Computed values

compound & symmetry & system & method & remark & volume per atom [Å^3/atom] & observed \\
\hline
Al5AsSb4 & No. 160 & at 0.5 GPa & PET-MAD-S 1.6 (machine-learned potential) & - & 27.9 & - \\
SeS2 & C2 & - & rVV10 & - & 24.9 & - \\
Pd2Si3 & No. 194 & - & OFR2 & - & 15.6 & - \\
InGa5Te3Se3 & Cm & -1% uniaxial strain along [010] & HSE06+D3(BJ) & - & 26.7 & - \\
MnPb4 & No. 229 & - & PBEsol & - & 28.4 & - \\
Hf2Zr2O & P-3m1 & - & r2SCAN & - & 18.7 & - \\
B1 ZnO & - & +1.5% uniaxial strain along [001] & PET-MAD-S 1.6 (machine-learned potential) & - & 9.7 & unstrained ZnO (P63mc): volume 11.90 Å³/atom (293 K, diffraction) \\
Mg2Rh & No. 140 & - & PBEsol & - & 18.3 & - \\
RuIr2 & No. 164 & - & HSE06 & - & 13.7 & - \\
Mg2Mn2S3Se & No. 160 & - & PET-OMat-S (machine-learned potential) & not the ground state & 23.5 & - \\
LiClF6 & No. 148 & - & PET-MAD-S 1.6 (machine-learned potential) & doubtful: it relaxed to a cell whose proportions differ from the given one's by over 8% & 13.3 & - \\
AgHg2InTe2Se2 & No. 42 & - & LC-ωPBE & - & 30.1 & - \\
TiNbPt6 & No. 123 & - & r2SCAN+SOC & - & 15.4 & - \\
K7TaO6 & No. 146 & - & MACE-MPA-0+D3(BJ) (machine-learned potential) & - & 18.0 & - \\
Sc2HfCu2 & No. 164 & - & HSE06 & - & 19.7 & - \\
Ga2AlP2As & I-4m2 & -0.75% biaxial strain in the (001) plane & PBEsol & - & 20.9 & - \\
Cd3HgSSeTe2 & No. 38 & - & r2SCAN & - & 31.1 & - \\
Zr3CoNi2Al3 & No. 189 & - & r2SCAN & - & 15.8 & - \\
Pd3Al & No. 71 & - & r2SCAN-L & - & 14.8 & - \\
YLaIrZn & F-43m & - & HSE06 & - & 22.8 & - \\
ScPt2Sn & No. 194 & - & TM & - & 18.4 & ScPt2Sn (Fm-3m): volume 17.28 Å³/atom (diffraction) \\
CaZnP & No. 12 & +2% uniaxial strain along [010] & r2SCAN & - & 21.3 & - \\
Sc2InGa2N5 & C2/m & - & PET-MAD-S 1.6 (machine-learned potential) & - & 10.8 & - \\
HfZrTa2Ge2 & I4mm & +1% uniaxial strain along [110] & r2SCAN+SOC & - & 18.5 & - \\